With PBEsol, we obtain for Mn2AlIn (P4/mmm) an elastic constant C12 of 94.38 GPa, an elastic constant C13 of 96.50 GPa, an elastic constant C33 of 146.1 GPa, an elastic constant C44 of 98.09 GPa, a largest spin moment on one atom of 2.621 μB and a Poisson's ratio (Hill average) of 0.260.

Calculations on C14H4Se12 (P-1) with MACE-MPA-0 (machine-learned potential) (remark: doubtful: it includes the strain energy of another functional's geometry) yield a formation energy of 0.5 eV per atom.

With SCAN, we obtain for TaZrAl4 (F-43m) a formation energy of -0.4 eV per atom.

With SevenNet-0 (machine-learned potential), we obtain for Sc4Sb2AsP (P-3m1) a volume of 22 Å³ per atom.

Calculations on B2 MgLa (Pm-3m) with MACE-MPA-0 (machine-learned potential) yield a formation energy of -0.1 eV per atom. As measured, it has a formation enthalpy of -24.3 kJ/mol (β-brass type, 292 K).

With optB86b-vdW, we obtain for PdAu3Sn6 (P3m1) ((0001)-plane biaxial strain: -2.4%) (remark: doubtful: the average over energy may be far from the value at the Fermi level itself, and can even change the other way) a density of states within about 0.2 eV of the Fermi level of 0.428 states/eV per atom.

With HSE06+D3(BJ), we obtain for C12H16Cl4N2O6Pt (P-1) (remark: without LO-TO splitting) a highest zone-center phonon frequency of 3712 cm⁻¹.

Calculations on CeLi2In (Fm-3m) with MS-PBEl yield a net magnetic moment of 0.3 μB per atom.

With r2SCAN, we obtain for SrSbO3 (C2/m) a computed band gap of 1.3 eV.

With PBEsol, we obtain for KNaSrCaI6 (R3) (uniaxial [11-20] strain of +2%, laterally clamped) a computed smallest direct gap of 3.859 eV.

With r2SCAN, we obtain for MnIn12 (Im-3) (at 3 GPa) a reflectance at 589 nm of 84.96 %, a refractive index at 589 nm of 1.627, an extinction coefficient at 589 nm of 6.031, a refractive index at 193 nm of 0.223 and an extinction coefficient at 193 nm of 1.947.

With LDA, we obtain for Ti3CrC4 (R-3m) a density of states within about 0.2 eV of the Fermi level of 0.350 states/eV per atom and a largest spin moment on one atom of 0.000 μB.

With rev-vdW-DF2, we obtain for LuTeF (P-1) (lattice parameters set to InTeF values) a mean distance to the nearest neighbour of 2.410 Å and a mean distance from the Lu site to its first shell of neighbours of 2.142 Å.

With GW (G₀W₀@HSE06), we obtain for ScGaAl2N4 (Pm) (Pm order with 62% unlike pairs) a computed band gap of 4.9 eV.

With PET-OMat-S (machine-learned potential), we obtain for Ce2Se2BrCl (P-4m2) (uniaxial strain ε = -1% along [001]) an energy relative to the unstrained cell of 0.748 meV/atom and a uniaxial stress, positive in tension of -0.914 GPa.

With DD-r2SCANH, we obtain for YTaN2O (Ima2) a computed band gap of 1.9 eV. As measured, YTaN2O (alloy, Pnma) has a band gap of 2.1 eV (diffuse reflectance).

With LDA (VWN), we obtain for NbMoPt6 (P4/mmm) ((001)-plane biaxial strain: -0.5%) a density of states within about 0.2 eV of the Fermi level of 1.353 states/eV per atom, a spin polarisation near the Fermi level of 7.82 % and a largest spin moment on one atom of 0.620 μB.

Calculations on AgC2N3 (Pnma) with r2SCAN yield a longest distance from C to its first shell of neighbours of 1.287 Å.

With LAK, we obtain for HgTe (F-43m) ((110)-plane biaxial strain: -3%) a volume of 37 Å³ per atom. Experimentally, unstrained HgTe (F-43m) has a volume of 33.50 Å³/atom (diffraction).

Calculations on Y3Ir2AgIn3 (P-62m) with HSE12s yield a density of states within about 0.2 eV of the Fermi level of 0.495 states/eV per atom.

With SCAN, we obtain for C4H4FN3O (P2_1/c) a computed smallest direct gap of 3.684 eV.

Calculations on Al3P2As (P3m1) with LDA yield a transverse speed of sound in a polycrystal of 3.949 km/s and an elastic Debye temperature of 475.8 K.

Calculations on Zn2LaBiO6 (R-3) with evGW@r2SCAN (remark: doubtful: differences from other cells or methods may come from unequal k-meshes, smearings or other settings) yield a computed smallest direct gap of 4.505 eV.

With r2SCAN, we obtain for CdGeP2 chalcopyrite ((110)-plane biaxial strain: +0.8%) a median energy of the optical transitions of 4.014 eV, an energy relative to the unstrained cell of 1.215 meV/atom and a mean in-plane stress, positive in tension of 1.143 GPa.